We ran DFT-PBEsol on orthorhombic YbCl2 (Pnnm, No. 58) (remark: 4f levels left out) and found that its Voigt–Reuss–Hill shear modulus is 14.83 GPa, its modulus of elasticity (Hill average) is 37.64 GPa, its ν_VRH is 0.269, its isotropic aggregate VP is 3.007 km s⁻¹ and its S-wave velocity of the polycrystalline material is 1.690 km s⁻¹.
When tetragonal TaLuO4 (I4_1/amd, No. 141) is calculated with vdW-DF-C09, the harmonic mean of the directional hole effective masses is 1.540 m₀.
Experiment gives V2Ta (Fd-3m) a volume of 15.29 Å³/atom (diffraction). We ran DFT-PBEsol on orthorhombic V2Ta (Cmmm, No. 65) and found that its cell volume per atom is 14.6 Å3/atom.
When tetragonal In2PAs (P-4m2, No. 115) is calculated with DFT (r2SCAN), the unit-cell edge length a is 4.247 Å, the lattice constant c is 6.006 Å, the ρ is 5.143 g/cm³ and the avg. NN distance rNN is 2.587 Å.